Simulation summary

At the PET-OMAD-S (machine-learned potential) level, Zr4V3CrGe4 (space group C2/m, #12) (external pressure of 5 GPa) (remark: without LO-TO splitting) shows a top zone-centre optical mode of 312 cm⁻¹. According to PBEsol, Mg3ZnO4 (space group Pmmm) (-1.2% biaxial strain in the (001) plane) (remark: without LO-TO splitting) has a top zone-centre optical mode of 571 cm⁻¹. Experiment gives CsAuC2 (P4/mmm) a highest zone-centre phonon of 1993 cm⁻¹ (powder, Raman). At the HSE06 level, CsAuC2 (space group P4/mmm, #123) (remark: without LO-TO splitting) shows a top zone-centre optical mode of 2063 cm⁻¹. In the lab, unstrained AlAs (zinc blende, F-43m) shows a highest zone-centre phonon of 363 cm⁻¹ (Raman). According to BEEF-vdW, NiAs-type aluminum arsenide (space group P6_3/mmc, #194) (+1% uniaxial strain parallel to [0001]) (remark: without LO-TO splitting) has a top zone-centre optical mode of 376 cm⁻¹. At the WC level, CaCdO2 (space group P3_121, #152) (remark: without LO-TO splitting) shows a top zone-centre optical mode of 516 cm⁻¹. At the PET-OMat-S (machine-learned potential) level, Tl2S (space group P-3m1) (remark: without LO-TO splitting) shows a top zone-centre optical mode of 184 cm⁻¹. According to rVV10, KVOBr3Cl (space group P1, #1) (remark: without LO-TO splitting) has a top zone-centre optical mode of 905 cm⁻¹. At the r²SCAN level, HfTaNbC3 (space group Imm2, #44) (-1% uniaxial strain parallel to [100]) (remark: without LO-TO splitting) shows a top zone-centre optical mode of 654 cm⁻¹. At the r²SCAN level, Zr2RuIn (space group P4/mmm) (at 8 GPa) (remark: without LO-TO splitting) shows a top zone-centre optical mode of 223 cm⁻¹. According to PBEsol, ZrRuIr6 (space group P4/mmm, #123) (remark: without LO-TO splitting) has a top zone-centre optical mode of 236 cm⁻¹. According to HSE06, KCuH2 (space group I-42d, #122) (remark: without LO-TO splitting) has a top zone-centre optical mode of 1641 cm⁻¹. At the PET-OMAD-S (machine-learned potential) level, In5P2As2Sb (space group Cm, #8) (remark: without LO-TO splitting) shows a top zone-centre optical mode of 310 cm⁻¹. At the r²SCAN level, NbIrCo2 (space group P4/mmm, #123) (ε_biax = +0.8% in the (110) plane) (remark: without LO-TO splitting) shows a top zone-centre optical mode of 233 cm⁻¹. At the HSE06 level, KBiTi2O6 (space group P4mm, #99) (remark: doubtful: it relaxed to a cell whose proportions differ from the given one's by over 8%; without LO-TO splitting) shows a top zone-centre optical mode of 837 cm⁻¹. As measured, NbTe2 (monoclinic distorted 1T, C2/m) has a highest zone-centre phonon of 254.1 cm⁻¹ (Raman spectroscopy). According to BEEF-vdW, 1T-NbTe2 (space group P-3m1) (remark: without LO-TO splitting) has a top zone-centre optical mode of 254 cm⁻¹. According to SevenNet-0 (machine-learned potential), PdAuAgIn (space group I-4m2, #119) (ε_biax = -1.2% in the (100) plane) (remark: without LO-TO splitting) has a top zone-centre optical mode of 137 cm⁻¹. According to SevenNet-l3i5 (machine-learned potential), NbPtCu2 (space group P4/mmm) (remark: doubtful: it relaxed to a cell whose proportions differ from the given one's by over 8%; without LO-TO splitting) has a top zone-centre optical mode of 129 cm⁻¹. According to r²SCAN, Hf3Fe2Ni (space group P4/mmm, #123) (uniaxially strained by +3% along [100], zero transverse strain) (remark: without LO-TO splitting) has a top zone-centre optical mode of 228 cm⁻¹. According to r²SCAN, Be2Cd2SeS3 (space group Pm) (remark: without LO-TO splitting) has a top zone-centre optical mode of 562 cm⁻¹. According to PBEsol, Ga2Al3P4As (space group Imm2) (-2.4% biaxial strain in the (010) plane) (remark: without LO-TO splitting) has a top zone-centre optical mode of 468 cm⁻¹. At the rVV10 level, Sn2GaSbS5 (space group R3m, #160) (remark: without LO-TO splitting) shows a top zone-centre optical mode of 287 cm⁻¹. At the r²SCAN level, Rb2MgCdF6 (space group Fm-3m, #225) (ε_biax = +1.5% in the (001) plane) (remark: without LO-TO splitting) shows a top zone-centre optical mode of 484 cm⁻¹. According to rVV10, methane (space group C2/c, #15) (external pressure of 6 GPa) (remark: without LO-TO splitting) has a top zone-centre optical mode of 3149 cm⁻¹. At the PBEsol level, W2Mo (space group Cmmm, #65) (remark: without LO-TO splitting) shows a top zone-centre optical mode of 254 cm⁻¹. In the lab, unstrained SiC (3-layer polytype, F-43m) shows a highest zone-centre phonon of 795 cm⁻¹ (Raman). At the r²SCAN level, 2H-silicon carbide (space group P6_3mc, #186) (+2.4% equibiaxial strain in (11-20), other strain components zero) (remark: without LO-TO splitting) shows a top zone-centre optical mode of 795 cm⁻¹. At the PBEsol level, NiCu2In4 (space group R-3m, #166) (ε_biax = +2% in the (0001) plane) (remark: without LO-TO splitting) shows a top zone-centre optical mode of 252 cm⁻¹. At the PET-OMat-S (machine-learned potential) level, YTiCu2 (space group P4/mmm, #123) (remark: without LO-TO splitting) shows a top zone-centre optical mode of 191 cm⁻¹. According to PBEsol+D3(BJ), Li2SrTiO4 (space group I-42m, #121) (fixed Li2BaTiO4 cell) (remark: without LO-TO splitting) has a top zone-centre optical mode of 700 cm⁻¹. According to PBEsol, Tl4GeSb2Te (space group I-42m, #121) (remark: without LO-TO splitting) has a top zone-centre optical mode of 194 cm⁻¹. At the PBEsol level, HfMo3 (space group P4/mmm) (remark: without LO-TO splitting) shows a top zone-centre optical mode of 245 cm⁻¹. At the PET-OMat-S (machine-learned potential) level, Mo3Rh (space group Fm-3m, #225) (remark: without LO-TO splitting) shows a top zone-centre optical mode of 173 cm⁻¹. According to rVV10, Mo3S3Se2Te (space group P3m1, #156) (+0.8% uniaxial strain parallel to [1-100]) (remark: without LO-TO splitting) has a top zone-centre optical mode of 420 cm⁻¹.